Crystal, Symmetry, Case, Theory, Result, experiment
Sc₂InN₃, P-3m1, -1% (10-10) biaxial strain, DFT-r2SCAN, lattice constant c 15.48 Å; volumetric mass density 5.877 g/cc; mean nearest-neighbour (NN) spacing 2.245 Å; minimum first-shell distance around N 2.228 Å; longest N–neighbour distance in the first coordination sphere 2.320 Å; out-of-plane strain ε⊥ for the (10-10) orientation 0.536 %, -
KMgAs, P4/nmm, -1.5% biaxial strain in the (100) plane, DFT-PBE, lattice constant c 7.750 Å; volumetric mass density 2.856 g/cc; mean nearest-neighbour (NN) spacing 2.961 Å; minimum first-shell distance around K 3.463 Å; longest K–neighbour distance in the first coordination sphere 3.605 Å; out-of-plane strain ε⊥ for the (100) orientation 0.564 %, "unstrained KMgAs (P4/nmm): a = 4.546, c = 7.716 Å"
corundum-type Ti₂O₃, -, +1% (10-10) biaxial strain, DFT-PBEsol, lattice constant c 14.02 Å; volumetric mass density 4.637 g/cc; mean nearest-neighbour (NN) spacing 2.004 Å; minimum first-shell distance around Ti 2.003 Å; longest Ti–neighbour distance in the first coordination sphere 2.065 Å; out-of-plane strain ε⊥ for the (10-10) orientation -1.001 %, "unstrained Ti2O3 (R-3c): a = 5.16, c = 13.57 Å; unstrained Ti2O3 (trigonal, R-3c): density = 4.6 g/cm³"
Co₄GaGe₃, R3, +2% (11-20) biaxial strain, DFT-PBEsol, lattice constant c 8.171 Å; volumetric mass density 8.833 g/cc; mean nearest-neighbour (NN) spacing 2.358 Å; minimum first-shell distance around Ga 2.412 Å; longest Ga–neighbour distance in the first coordination sphere 2.880 Å; out-of-plane strain ε⊥ for the (11-20) orientation -1.627 %, -
ordered ZnS₀.₅Se₀.₅, P-4m2, +3% (100) biaxial strain, DFT-PBEsol, lattice constant c 5.663 Å; volumetric mass density 4.650 g/cc; mean nearest-neighbour (NN) spacing 2.386 Å; minimum first-shell distance around Zn 2.355 Å; longest Zn–neighbour distance in the first coordination sphere 2.468 Å; out-of-plane strain ε⊥ for the (100) orientation -2.071 %, -
Rh₃Te₈, R-3, "ε_[1-100] = -0.75%, uniaxial", DFT-PBEsol, lattice constant c 10.93 Å; volumetric mass density 8.462 g/cc; mean nearest-neighbour (NN) spacing 2.637 Å; minimum first-shell distance around Te 2.634 Å; longest Te–neighbour distance in the first coordination sphere 2.890 Å; strain averaged over the two transverse directions 0.199 %, -
ordered GaP₀.₅As₀.₅, P-4m2, -0.5% (100) biaxial strain, DFT-PBEsol, lattice constant c 11.02 Å; volumetric mass density 4.808 g/cc; mean nearest-neighbour (NN) spacing 2.387 Å; minimum first-shell distance around As 2.423 Å; longest As–neighbour distance in the first coordination sphere 2.429 Å; out-of-plane strain ε⊥ for the (100) orientation 0.279 %, -
ordered Zn₂Ge₀.₅Si₀.₅O₄, I-4, "ε_[100] = +4.5%, uniaxial", DFT-PBEsol, lattice constant c 6.437 Å; volumetric mass density 4.932 g/cc; mean nearest-neighbour (NN) spacing 1.781 Å; minimum first-shell distance around Ge 1.764 Å; longest Ge–neighbour distance in the first coordination sphere 1.766 Å; strain averaged over the two transverse directions -1.910 %, -